Calculated properties

Calculations on a neutral O interstitial defect in Ta4ZrC5 (I4/m) (30-atom cell, from the pure elements) with PBEsol yield a formation energy E_f of 1.6 eV. Calculations on ordered W0.6Mo0.4 (Fmmm) with PET-MAD-S 1.6 (machine-learned potential) yield an enthalpy of formation of 0.0 eV atom⁻¹. With optB86b-vdW, we obtain for a 2D form of WSeTe (Imm2) (1 layer) an ionisation energy of 5.0 eV. With HSE06@PBE, we obtain for the (001) facet of NaH (sodium hydride) (Fm-3m) (7.2 Å film) an E_vac − E_CBM of 0.8 eV. With PBEsol, we obtain for a HgPdMgLi(110) slab (F-43m) (9.2 Å film) an average DOS within approximately ±0.2 eV of the Fermi level of 0.453 states/eV per atom. With r2SCAN, we obtain for a neutral Cd interstitial in CdMg2ZnO4 (Pm) (32-atom cell, from the pure elements) a formation energy E_f of 3.2 eV. With PBEsol, we obtain for a neutral vacancy on the Al sublattice (next to 6 Al, 4 Ir and 4 Ni) in Al3NiPtIr (P4mm) (24-atom cell, from the pure elements) (remark: doubtful) a formation energy E_f of 2.7 eV. Calculations on TaNb3 (Fm-3m) with r2SCAN yield an average DOS within approximately ±0.4 eV of the Fermi level of 1.333 states/eV per atom. With HSE06, we obtain for the (100) facet of SiO2 (silicon dioxide) (Pna21) (10.3 Å film) a theoretical smallest direct gap of 3.813 eV. As measured, bulk SiO2 (P42/mnm) has an optical gap of 8.75 eV (single crystal, 290 K, optical absorption threshold). With PBEsol, we obtain for a 2D form of BaSnF4 (barium tetrafluorostannate) an a-axis length of 4.331 Å and a vertical distance between the top and bottom atoms of 8.258 Å. With PBEsol, we obtain for substitutional Cl on the S site in FeIn2S4 (iron thioindate) (I41/amd) (1 in 16) a ΔE_sub of -0.4 eV. Calculations on RhRu (R-3m) with PBEsol yield an a-axis length of 2.663 Å, a c-axis lattice parameter of 13.11 Å, a ρ of 12.62 g/cm³, an average nearest-neighbour interatomic distance of 2.663 Å and a closest atom–atom distance of 2.663 Å. Calculations on NbTaN (P4/nmm) with MACE-MPA-0 (machine-learned potential) yield a cell volume per atom of 13 Å3/atom. With PBEsol, we obtain for In3Sc2YN6 (C2/m) an enthalpy of formation of -0.9 eV atom⁻¹. With PBE+D3(BJ), we obtain for a 2D form of Sn2Pb2S3Se3 (C2/m) (1 layer) an average DOS within approximately ±0.2 eV of the Fermi level of 0.570 states/eV per atom. With LAK, we obtain for Sr2Co2O5 (P4/mmm) a largest atomic spin magnetic moment of 2.901 Bohr magnetons. Experimentally, SrCoO2.5 (Ima2) has an ordered moment of 3.12 μB (for Co, give or take 0.13, the larger of two, on the octahedral site, at 10 K, by neutron diffraction, on a powder).